Simulation summary

Compound, Symmetry, System, Theory, Remark, Calculated energy band gap [eV], experiment
CdMnTe2, Pmm2, at the lattice parameters of CdZnTe2, LDA, -, 0.00, "unstrained CdMnTe2 (alloy, F-43m): band gap 2.1 eV (293 K, optical absorption edge)"
Ba3In4O9, R-3, -, DD-r2SCANH, -, 4.05, -
KCa2InCl6, R3, at the lattice parameters of KCa2InBr6, PBEsol, -, 4.01, -
MgCd3S4, R3m, -, PBEsol, -, 1.35, -
Mg2Pd, I4/mcm, -, BEEF-vdW, -, 0.00, -
antiperovskite Mg3NAs, -, -, r2SCAN+SOC, -, 2.02, -
V2PtGa, P4/mmm, -, PBEsol+SOC, -, 0.00, -
MgHfRuAu, F-43m, -, HSE06, -, 0.00, -
SiSbTe3, P21/m, -, HSE12+SOC, -, 0.00, "SiSbTe3 (R-3): band gap 0.6 eV (powder, optical absorption edge)"
Ca4N2ClI, P-6m2, "ε_[11-20] = -1%, uniaxial", GLLB-SC, -, 4.43, -
SbSBr, C2/m, external pressure of 8 GPa, DD-r2SCANH, -, 1.85, "SbSBr (Pnma) at ambient pressure: band gap 2.2 eV (single crystal, photoconductivity spectrum)"
Sb2SiO5, Cmc21, -, DD-RSH-CAM, -, 4.65, -
HfIr, P4/mmm, at the lattice parameters of NbIr, PBEsol+SOC, -, 0.00, -
KY2NbO6, C2/m, -, HSE06, -, 5.43, -
Cd2ZnS3, Cmc21, -, GW (G0W0@r2SCAN), -, 2.49, -
Hg2Sn2As3Sb, C2, -, PBEsol, -, 0.00, -
Rb2Mg2PBi, P4mm, at the lattice parameters of K2Mg2PBi, PBEsol, -, 0.81, -
Cd7S3Te4, Imm2, -, HISS, -, 1.35, -
1T-TiS2, P-3m1, -, r2SCAN+D3(BJ), doubtful: the gap is so narrow that the bands may be crossed or inverted, 0.12, "band gap 0.3 eV (give or take 0.1, an indirect gap, at an unstated temperature, by angle-resolved photoemission, on a nearly stoichiometric sample)"
Tl2Ga3P3S3, Pm, -, HSE06, -, 1.50, -
EuNi3, R-3m, -, HSE06, -, 0.00, -
Ge3Si2C, P3m1, -1% biaxial strain in the (10-10) plane, SCAN, -, 0.00, -
AuF2, Cmce, -, HSE03, -, 0.00, -
ScTi5, P-62m, at the lattice parameters of ScZr5, HSE06, -, 0.00, -
Ba5Sb2OTe, P4/mmm, at the lattice parameters of Ba5Sb2OSe, LDA (VWN), -, 0.44, -
Ge2TeSe4S2, C2, on the lattice of Sn2TeSe4S2, HSE06, -, 0.55, -
Mg2CdZn3Te6, P3m1, +0.8% biaxial strain in the (0001) plane, ωB97X, -, 6.16, -
ordered In0.5Ga0.5Sb, Pmn21, -, rev-vdW-DF2, -, 0.00, "In0.5Ga0.5Sb (alloy, F-43m): band gap 0.34 eV"
HfVSi2O7, C2, external pressure of 4.5 GPa, HSE06, -, 3.28, -
ZrSe5, Cmcm, -0.8% uniaxial strain along [001], r2SCAN+D3(BJ)-ATM, -, 0.00, -
ZrTiTe6, Pm, -, r2SCAN, -, 0.00, -
C40 CrSi2, -, -, B3LYP, -, 1.73, band gap 0.3 eV (approximate value)